Computed values

## K₂MgCl₄ (I4/mmm)
r2SCAN with spin–orbit coupling results
r2SCAN+SOC band gap: 5.79 eV

## arsenopyrite-type FeAsSe
r2SCAN with spin–orbit coupling results
r2SCAN+SOC band gap: 0.56 eV
experimental value: band gap 0.6 eV (Arrhenius slope of resistivity)

## C₃₂H₃₂N₂O₄Zn (C2)
r2SCAN with spin–orbit coupling results
r2SCAN+SOC band gap: 2.18 eV

## PtSnTe (P213)
r2SCAN with spin–orbit coupling results
r2SCAN+SOC band gap: 0.18 eV

## cadmium hexacyanoruthenate(II) (P-31m)
r2SCAN with spin–orbit coupling results
r2SCAN+SOC band gap: 3.11 eV

## In₅Se₅Br (Pmn2₁)
r2SCAN with spin–orbit coupling results
r2SCAN+SOC band gap: 0.86 eV

## Mg₂AlPaS₆ (R3)
r2SCAN with spin–orbit coupling results
r2SCAN+SOC band gap: 1.78 eV

## BaLaCuSeS₂ (Cmcm)
r2SCAN with spin–orbit coupling results
r2SCAN+SOC band gap: 1.55 eV

## CaSb2H2F14 (P21/c)
r2SCAN with spin–orbit coupling results
r2SCAN+SOC band gap: 6.04 eV

## Rb₃AuTe₂ (R-3c)
r2SCAN with spin–orbit coupling results
r2SCAN+SOC band gap: 2.25 eV

## NaGa3O2F6 (P-3m1)
r2SCAN with spin–orbit coupling results
r2SCAN+SOC band gap: 4.98 eV

## CdSnBrCl₃ (Cmcm)
r2SCAN with spin–orbit coupling results
r2SCAN+SOC band gap: 2.65 eV

## BaPbO₂ (P2₁/c)
r2SCAN with spin–orbit coupling results
r2SCAN+SOC band gap: 2.35 eV

## Li₂LaAcF₈ (I-4)
r2SCAN with spin–orbit coupling results
r2SCAN+SOC band gap: 7.35 eV

## C8H6BrCl3O (P-1)
r2SCAN with spin–orbit coupling results
r2SCAN+SOC band gap: 3.90 eV

## CaSnN₂ (R-3m)
r2SCAN with spin–orbit coupling results
r2SCAN+SOC band gap: 2.16 eV
experimental value: band gap 2.3 eV (UV-vis diffuse reflectance)

## Bi2O3 (Pbcn)
r2SCAN with spin–orbit coupling results
r2SCAN+SOC band gap: 2.36 eV
experimental value: Bi2O3 (phase not stated): band gap 2.8 eV (300 K, direct)

## C₁₆H₁₄N₄OS (P-1)
r2SCAN with spin–orbit coupling results
r2SCAN+SOC band gap: 3.07 eV

## KSnBrF2 (P21/m)
r2SCAN with spin–orbit coupling results
r2SCAN+SOC band gap: 3.92 eV

## Cs2CeBr2Cl4 (I4/mmm)
r2SCAN with spin–orbit coupling results
r2SCAN+SOC band gap: 1.45 eV

## CaSc₂S₄ (Cmcm)
r2SCAN with spin–orbit coupling results
r2SCAN+SOC band gap: 1.15 eV

## KAg₂TaSe₄ (Ama2)
r2SCAN with spin–orbit coupling results
r2SCAN+SOC band gap: 1.87 eV

## Rb₂K₃IO₆ (C2/m)
r2SCAN with spin–orbit coupling results
r2SCAN+SOC band gap: 2.48 eV

## KIn₂I₃ (I4/mmm)
r2SCAN with spin–orbit coupling results
r2SCAN+SOC band gap: 1.74 eV